First-principles data

## SrAg2PbCl6 (space group R-3)
hybrid DFT (HSE06) results
calculated minimum direct band gap: 4.899 eV

## NbTiZn<sub>2</sub> (space group P4/mmm, #123), uniaxial [100] strain of +2%
DFT (PBEsol) results
lowest zone-center optical phonon frequency (negative if imaginary): 144.4 cm⁻¹

## NiTa (space group P4/nmm, #129), -0.75% biaxial strain parallel to (001)
hybrid DFT (HSE06) results
electronic DOS in a window of about ±0.2 eV centered on the Fermi energy: 0.409 states/eV per atom
average Fermi velocity: 5.809 10⁵ m/s
strain energy per atom: 1.909 meV atom⁻¹
mean in-plane stress σ<sub>∥</sub> (positive = tensile): -2.578 GPa

## AlZr<sub>3</sub> (space group P-6m2, #187), at the lattice parameters of MgZr<sub>3</sub>
WC results
calculated electronic band gap: 0.00 eV
lab value: unstrained AlZr3 (Pm-3m): band gap 0 eV (a metal, no gap)

## CrB-type GeY
r2SCAN+D3(BJ)+SOC results
electronic DOS in a window of about ±0.2 eV centered on the Fermi energy: 0.449 states/eV per atom
average Fermi velocity: 5.018 10⁵ m/s

## Al<sub>2</sub>CoCuNi (space group P3m1, #156)
HSE12s+SOC results
remark: doubtful: this method may have relaxed the cell to another structure than the given one
electronic DOS in a window of about ±0.2 eV centered on the Fermi energy: 0.377 states/eV per atom

## GeInTe<sub>2</sub> (space group R-3m, #166), +1.5% biaxial strain parallel to (0001)
DFT (r2SCAN) results
lowest zone-center optical phonon frequency (negative if imaginary): 11.52 cm⁻¹

## tetragonal PtS, +2% [100] uniaxial strain, lateral dimensions fixed
GFN1-xTB (tight binding) results
strain energy per atom: 3.221 meV atom⁻¹
σ<sub>uniaxial</sub> (tensile > 0): 2.716 GPa

## SrCaCdAsSb (space group Cmc21), +2% uniaxial strain along [100]
DFT (PBEsol) results
lowest zone-center optical phonon frequency (negative if imaginary): 47.82 cm⁻¹

## Ir<sub>2</sub>Si (space group Fm-3m, #225)
DFT (PBEsol) results
electronic DOS in a window of about ±0.2 eV centered on the Fermi energy: 0.820 states/eV per atom
average Fermi velocity: 6.614 10⁵ m/s
G<sub>H</sub>: 74.40 GPa
aggregate Young's modulus Y (VRH): 204.8 GPa
elastic tensor component C<sub>11</sub>: 474.3 GPa
elastic tensor component C<sub>12</sub>: 177.4 GPa

## Cu2InGaS4 (space group I-4)
DFT (r2SCAN) results
calculated electronic band gap: 1.85 eV

## Cl<sub>2</sub>HgO<sub>2</sub>Sr<sub>2</sub> (space group C2/m, #12), +0.5% biaxial strain parallel to (001)
DFT (r2SCAN) results
remark: without LO-TO splitting
highest phonon wavenumber at q = 0 (without LO–TO splitting): 607 cm⁻¹

## O<sub>5</sub>SW<sub>2</sub> (space group P4mm, #99), +1.5% biaxial strain parallel to (110)
MACE-MPA-0 (machine-learned potential) results
remark: doubtful: it relaxed to a cell whose proportions differ from the given one's by over 8%
volume per atom: 23.4 Å3/atom

## NiZrF6 (space group Fm-3m), +0.75% biaxial strain in the (001) plane
DFT (r2SCAN) results
remark: without LO-TO splitting
highest phonon wavenumber at q = 0 (without LO–TO splitting): 657 cm⁻¹

## AgAuRb<sub>2</sub>Se<sub>2</sub> (space group C2/m, #12)
r2SCAN+D4 results
remark: doubtful: it includes the strain energy of another functional's geometry
heat of formation: -0.78 eV per atom

## As<sub>3</sub>Ga<sub>5</sub>In<sub>2</sub>P<sub>4</sub> (space group Cm, #8)
DFT (r2SCAN) results
m<sub>e</sub>*: 0.08 m_e

## ordered W<sub>0.25</sub>Mo<sub>0.75</sub>S<sub>2</sub> (space group P-6m2, #187), under +1.12% shear between [1-100] and [0001]
GFN1-xTB (tight binding) results
remark: doubtful: it relaxed to a cell whose proportions differ from the given one's by over 8%
lowest zone-center optical phonon frequency (negative if imaginary): 13.96 cm⁻¹

## K<sub>2</sub>Li<sub>2</sub>SnTe<sub>4</sub> (space group Fmm2, #42)
DFT (r2SCAN) results
m<sub>e</sub>*: 0.48 m_e

## CoLa<sub>2</sub>NiO<sub>6</sub> (space group R-3, #148)
DFT (r2SCAN) results
unit cell dimension a: 5.478 Å
cell length c: 13.10 Å
ρ: 7.193 g/cm³
⟨d<sub>NN</sub>⟩: 2.013 Å
minimum first-shell distance around Co: 1.896 Å
distance from cobalt to the furthest atom in its first coordination sphere: 1.896 Å

## BrSSb (space group C2/m, #12), pressure: 4 GPa
PBEsol+D3(BJ) results
volume per atom: 22.3 Å3/atom
lab value: BrSSb (Pnma) at ambient pressure: volume 26.18 Å³/atom (diffraction)

## AsBa<sub>4</sub>K<sub>4</sub>P<sub>3</sub> (space group P-43m, #215)
PBEsol+D3(BJ) results
remark: doubtful: it includes the strain energy of another functional's geometry
energy of mixing ΔE<sub>mix</sub> (reference states: KBaP and KBaAs, both in space group F-43m): 1.102 meV atom⁻¹

## SSe<sub>2</sub>Zn<sub>3</sub> (space group Immm, #71)
DFT (PBEsol) results
heat of formation: -0.45 eV per atom

## AlGaK<sub>2</sub>Te<sub>4</sub> (space group I-42m, #121)
DFT (r2SCAN) results
hole effective mass m<sub>h</sub>* harmonically averaged over directions: 0.617 m_e

## ordered InSe<sub>0.5</sub>S<sub>0.5</sub> (space group R3m, #160)
DD-RSH-CAM results
calculated minimum direct band gap: 1.546 eV

## chalcopyrite As<sub>2</sub>MgSi (space group I-42d, #122)
SevenNet-l3i5+D3(BJ) (machine-learned potential) results
volume per atom: 23.1 Å3/atom

## GaOSc<sub>3</sub> (space group Pm-3m, #221)
SevenNet-l3i5 (machine-learned potential) results
lowest zone-center optical phonon frequency (negative if imaginary): 137.8 cm⁻¹

## rhombohedral MoNbP3V (space group R3)
DFT-LDA results
electronic DOS in a window of about ±0.2 eV centered on the Fermi energy: 0.482 states/eV per atom

## TiRuAl2 (space group F-43m)
SCAN+rVV10 results
m<sub>e</sub>*: 0.41 m_e

## AsSc<sub>2</sub>Te (space group P6<sub>3</sub>/mmc, #194)
rev-vdW-DF2 results
remark: doubtful: it includes the strain energy of another functional's geometry
heat of formation: -1.40 eV per atom

## CdMgTe<sub>5</sub>Zn<sub>3</sub> (space group R3m, #160)
r2SCAN+rVV10 results
hole effective mass m<sub>h</sub>* harmonically averaged over directions: 0.332 m_e

## MgSn2 (space group C2/m), on the lattice of InSn2
HISS results
electronic DOS in a window of about ±0.2 eV centered on the Fermi energy: 0.463 states/eV per atom
average Fermi velocity: 10.70 10⁵ m/s

## Lu2ZnIn (space group I4/mmm)
PET-OMat-S (machine-learned potential) results
highest Gamma-point phonon wavenumber of the calculated cell: 157.0 cm⁻¹